Computed values

NaAlPH [P63mc], at 2.5 gigapascals | DFT (PBEsol) | cell volume per atom: 16.2 Å^3/atom
ScGa2AlN4 [Pmm2] | DFT (PBEsol) | minimum optical phonon frequency ω_min at the Γ point (imaginary modes negative): 137.0 cm-1 | mean electronic dielectric constant ε_∞: 6.022 | n_∞ (orientational average): 2.454
LiKSO4 [I-4], at the lattice parameters of LiAgSO4 | DFT (r2SCAN) | mean nearest-neighbour distance: 1.681 angstrom | mean distance d_avg of the 4 nearest atoms from the K site: 2.577 angstrom
In4AlN4Sb [R3m] | DFT (r2SCAN) | minimum optical phonon frequency ω_min at the Γ point (imaginary modes negative): 38.51 cm-1
intermetallic SrRh3Ga2 [P6/mmm] | SCAN+rVV10 (remark: doubtful) | density of electronic states g(E) within roughly 0.2 eV on either side of the Fermi level: 0.514 states/eV per atom
ordered Hf0.5Ti0.5Nb3 [Cmmm] | DFT (PBEsol) (remark: doubtful) | λ_e-ph: 1.884 | mean free path of electrons at room temperature: 1.251 nm
yttrium gold carbide (YAuC2) [Amm2] | MACE-MPA-0 (machine-learned potential) | shear modulus (VRH average): 41.17 GPa | Hill Young's modulus E_H: 109.7 GPa | ν_H: 0.332 | longitudinal sound speed in the polycrystalline material: 4.309 km s⁻¹ | polycrystalline transverse sound velocity: 2.160 km s⁻¹ | Debye characteristic temperature from elastic data: 295.3 K
CuPbGeAs3 [P1] | MACE-MPA-0 (machine-learned potential) | bulk modulus B: 50 GPa
orthorhombic tungsten monoboride | hybrid DFT (HSE06) | cell volume per atom: 10.3 Å^3/atom; vs observed: WB (I41/amd): volume = 10.27 Å³/atom (diffraction)
TaZrCN [Pmm2] | PET-OMat-S (machine-learned potential) | bulk modulus B: 257 GPa
B2 RuAl [Pm-3m], +0.5% biaxial strain in the (110) plane | vdW-DF-cx | density of electronic states g(E) within roughly 0.2 eV on either side of the Fermi level: 0.811 states/eV per atom | ⟨v_F⟩: 5.468 10⁵ m/s | total energy per atom referenced to zero strain: 0.901 meV/atom | mean in-plane normal stress in the tension-positive convention: 2.060 GPa
intermetallic Ni4Zn3Al [I4/mmm], at 7.5 gigapascals | r²SCAN+rVV10 | cell volume per atom: 11.1 Å^3/atom
intermetallic SrLa2YRu [P4/mmm] | MACE-MPA-0 (machine-learned potential) | single-crystal elastic constant C44: 17.23 GPa | ν_H: 0.319 | longitudinal sound speed in the polycrystalline material: 3.741 km s⁻¹ | polycrystalline transverse sound velocity: 1.929 km s⁻¹ | Debye characteristic temperature from elastic data: 195.0 K
intermetallic WNb2Al9 [Fmmm] | PET-MAD-S 1.6 (machine-learned potential) | shear modulus (VRH average): 99.17 GPa | Hill Young's modulus E_H: 238.6 GPa | ν_H: 0.203 | longitudinal sound speed in the polycrystalline material: 6.960 km s⁻¹ | polycrystalline transverse sound velocity: 4.249 km s⁻¹ | Debye characteristic temperature from elastic data: 561.1 K
platinum aluminum gallium germanide (Pt4Al3GaGe4) [P-43m] | AM05 | formation enthalpy: -0.61 eV/atom
Nb4CN3 [Cmm2] | DFT (PBEsol) | minimum optical phonon frequency ω_min at the Γ point (imaginary modes negative): 211.0 cm-1 | λ_e-ph: 0.223 | mean free path of electrons at room temperature: 9.098 nm
Bi2OS2 [P4/nmm], (110) biaxial strain, ε = -3% | rVV10 | cell volume per atom: 21.7 Å^3/atom
yttrium silver selenide (YAgSe2) [P2/m] | DFT (r2SCAN) | cell volume per atom: 26.3 Å^3/atom
ordered In0.2Al0.8P [Cm] | DFT (r2SCAN) | mean interatomic distance between phosphorus and its 4 nearest neighbouring atoms: 2.409 angstrom
ZrP2O6F2 [P-3m1], +3% biaxial strain in the (0001) plane | TPSS | theoretical electronic band gap: 4.04 eV
2H-lead diiodide | r²SCAN+rVV10 | cell volume per atom: 42.6 Å^3/atom; vs observed: volume = 41.79 Å³/atom (diffraction)
intermetallic Mg2Sc2Pd [I4/mmm] | DFT (PBEsol) (remark: without LO-TO splitting) | highest phonon wavenumber at q = 0 (without LO–TO splitting): 265 cm-1
Ca4Si2Se7S [Pm], +0.8% biaxial strain in the (100) plane | vdW-DF | cell volume per atom: 27.4 Å^3/atom
Gd3Sc3TeO12 [R3] | DFT (r2SCAN) | bulk modulus B: 154 GPa
V2WGe2Si4 [C222] | PBEsol+DMFT | largest paramagnetic-state d-shell local moment at long times: 0.241 μ_B | largest equal-time local magnetic moment of any d shell: 1.851 μ_B | m*/m_band: 1.216
intermetallic Cu2ZrBi2 [P-3m1] | hybrid DFT (HSE06) | minimum optical phonon frequency ω_min at the Γ point (imaginary modes negative): 59.00 cm-1
intermetallic FeCo4 [R-3m], at the lattice parameters of IrCo4 | DFT (LDA) | net magnetic moment μ: 1.81 μB per atom; vs observed: unstrained Fe0.2Co0.8 (alloy): saturation moment per atom = 1.95 μB
ordered Sn0.25Ge0.75 [Cmcm] | revTPSS | density of electronic states g(E) within roughly 0.2 eV on either side of the Fermi level: 0.036 states/eV per atom
YScCSe [P-6m2] | HISS (remark: doubtful) | theoretical minimum direct band gap: 1.572 eV
Ba4P2O [Cmce], +1% biaxial strain in the (001) plane, other dimensions held | DFT (PBEsol) | minimum optical phonon frequency ω_min at the Γ point (imaginary modes negative): -50.92 cm-1
tantalum nickel silicide (TaNi2Si2) [I4/mmm], at 10 gigapascals | SCAN | density of electronic states g(E) within roughly 0.2 eV on either side of the Fermi level: 0.478 states/eV per atom
barium titanium sulfide [R-3c] | r²SCANh | theoretical minimum direct band gap: 0.750 eV; vs observed: BaTiS3 (hexagonal, P63cm): band gap = 0.3 eV (approximate value)